Simulation summary

| compound | space group | system | method | mean atomic volume [Å³ per atom] | experiment |
|---|---|---|---|---|---|
| HfAuCu4 | F-43m | +2% biaxial strain in the (001) plane | r2SCAN+SOC | 13.9 | - |
| RbAu3Si | R3m, No. 160 | - | PET-OMat-S (machine-learned potential) | 24.1 | - |
| Pb2Nb2O7 | Cmc2_1, No. 36 | - | PBEsol | 14.1 | - |
| Li3Ga | Fm-3m, No. 225 | biaxial ε∥ = -1.2%, (110) plane | r2SCAN | 15.6 | - |
| Pt5Ag | Cmmm, No. 65 | - | PBEsol | 15.2 | - |
| CaYPt2 | P4/mmm, No. 123 | +0.75% strain applied along the [001] axis | r2SCAN | 21.2 | - |
| NbSe2 (niobium diselenide) | P6_3/mmc, No. 194 | - | r2SCAN | 25.6 | volume 21.44 Å³/atom (diffraction) |
| Pt6ZnGa | Cmmm | - | LDA | 14.5 | - |